B20 NiSi (P213) by DFT (PBE) => computed band-gap energy 0.00 eV [experiment: NiSi (Pnma): band gap 0 eV (a metal, no gap)]
HgZn2Te3 (P3m1), (11-20) surface, 4.4 Å film by HSE06@PBE => electron affinity χ 3.04 eV
BaSrLaRuO6 (R3, rhombohedral) by MACE-MPA-0 (machine-learned potential) => incompressibility 114 GPa
TaMoC2 (P-6m2, hexagonal), substitutional Nb on the Ta site, sublattice concentration 1/9 by DFT (PBEsol) => electronic density of states near the Fermi level (within about 0.4 eV) 0.476 states/eV per atom
TiNiSi2, (100)-oriented film, ~8 Å thick, indexed on the ordered crystal's axes, outermost Ti replaced by Hf by DFT (PBEsol) => electronic density of states near the Fermi level (within about 0.2 eV) 0.376 states/eV per atom
Hg2Zn4Se5Te (P3m1) by DFT (PBEsol) => incompressibility 55 GPa
InN, neutral interstitial Cu, 36-atom cell, N-rich growth conditions by WC (remark: doubtful: it includes the strain energy of another functional's geometry) => formation enthalpy 3.08 eV
Nb2CAs MAX phase, neutral As interstitial, supercell size: 32 atoms, reference: pure elements by LAK (remark: doubtful: it includes the strain energy of another functional's geometry) => formation enthalpy 7.45 eV